When MgLiBi (space group F4̄3m, No. 216) is calculated with DFT-PBE (remark: doubtful: the cell's symmetry or starting geometry may have kept it from a lower structure), the mean distance to the nearest neighbour is 2.839 Å and the shortest distance between two atoms is 2.839 Å.
We ran DFT (LDA) on NbNBr (space group P3m1) and found that its density of states within about 0.4 eV of the Fermi level is 0.456 states/eV per atom.
When VWSi₄ (110) (space group C2/m, No. 12) (8.8 Å thick film) is calculated with PET-OMAD-S (machine-learned potential), the surface energy is 2.43 J/m2.
We ran DFT-PBEsol on the (11-20) surface of GeSiCSn (space group R3m) (9.4 Å film) (remark: doubtful: it includes the strain energy of another functional's geometry) and found that its surface energy is 1.24 J/m2.
We ran DFT-PBE on a neutral O vacancy (site 3 of 4) in LaYHf2O7 (space group Imma) (44-atom cell, from the pure elements) (remark: doubtful: it includes the strain energy of another functional's geometry) and found that its defect formation energy is 5.85 eV.
We ran WC on CaAg (001) (space group Cmcm, No. 63) (4.7 Å thick film) (remark: doubtful: it includes the strain energy of another functional's geometry) and found that its surface energy is 0.79 J/m2.
When neutral antisite magnesium on the aluminum sublattice (Mg_Al) in MgInAlO₄ (space group R3m, No. 160) (28 atoms per supercell) is calculated with DFT-PBEsol, the mean outward shift of the defect site's first shell of neighbours is 0.116 Å and the largest shift of a host atom is 0.141 Å.
We ran MEAM (force field) on L10 CoPt (space group P4/mmm) and found that its volume is 13.5 Å³/atom. In experiments on it, the volume is 13.34 Å³/atom (diffraction).
When CsRbPtI₆ (space group F4̄3m, No. 216) is calculated with DFT (r2SCAN), the elastic Debye temperature is 101.4 K.
When a (001) film of CuAuSn (around 13 angstroms thick, outermost tin swapped out for silicon) is calculated with DFT-PBE, the mean distance to the nearest neighbour is 2.636 Å, the height between the outermost atoms is 9.960 Å and the distance from a replaced site to the nearest atom of the rest of the film is 2.523 Å.
When a sheet of B₄P₃N is calculated with hybrid DFT (HSE06), the electron affinity is 3.49 eV.
When a (010) slab of brookite (titanium dioxide) (13.8 Å thick film) is calculated with DFT (LDA) (remark: doubtful: it includes the strain energy of another functional's geometry), the surface energy is 1.23 J/m2. In experiments on TiO2 (brookite, Pbca), the mean surface energy is 1 J/m² (calorimetry).
When φ-AgIn2 (space group I4/mcm) is calculated with SevenNet-0 (machine-learned potential), the volume is 23.6 Å³/atom. Measurements on AgIn2 (I4/mcm) find a volume of 22.17 Å³/atom (diffraction).
We ran DFT-PBEsol on Mo3WO12 (space group P1) and found that its hole mass (harmonic mean over directions) is 2.696 m_e and its energy of mixing from WO3 and MoO3 in the P21/c structure is 2.578 meV/atom.
We ran MACE-MPA-0 (machine-learned potential) on Li₃SbO₄ (lithium orthoantimonate) (space group I4/mmm, No. 139) and found that its volume is 9.6 Å³/atom. Experimentally, Li3SbO4 (P2/c) has a volume of 9.49 Å³/atom (293 K, diffraction).
We ran PET-OMAD-S (machine-learned potential) on ordered Mg₀.₇₅Zn₀.₂₅SiN₂ (space group P1, No. 1) and found that its energy of formation is -1.21 eV/atom.
When FeAlF₅ (100) (space group Immm, No. 71) (7.2 Å thick film) is calculated with DFT-PBE, the ionization energy is 4.54 eV.
When a (112̄0) slab of MnSb (manganese antimonide) (space group P6₃/mmc, No. 194) (6.0 Å thick film) is calculated with DFT-PBEsol, the net moment is 1.67 μB/atom.
When MgCdO2 (space group P4/mmm) is calculated with DFT (r2SCAN), the volume is 11.6 Å³/atom.
We ran PBE+D3(BJ) on a sheet of 2H β-gallium selenide (2-layer) and found that its electron affinity is 3.95 eV. Experiment gives GaSe (phase not stated) an electron affinity of 3.35 eV.
When a neutral H interstitial in Si7C (space group P-43m) (32-atom cell, Si-rich) is calculated with DFT-PBE, the defect formation energy is 0.21 eV.
We ran DFT-PBE on cubic Laves phase NaAu₂ and found that its density of states within about 0.4 eV of the Fermi level is 0.255 states/eV per atom.
We ran DFT-PBEsol on the (110) surface of Mg2PtAg (space group P4/mmm) (6.6 Å film) and found that its theoretical band gap is 0.00 eV.
We ran DFT (r2SCAN) on PdNiGe₂ (100) (space group Pmn2₁, No. 31) (3.5 Å thick film) and found that its theoretical band gap is 0.00 eV.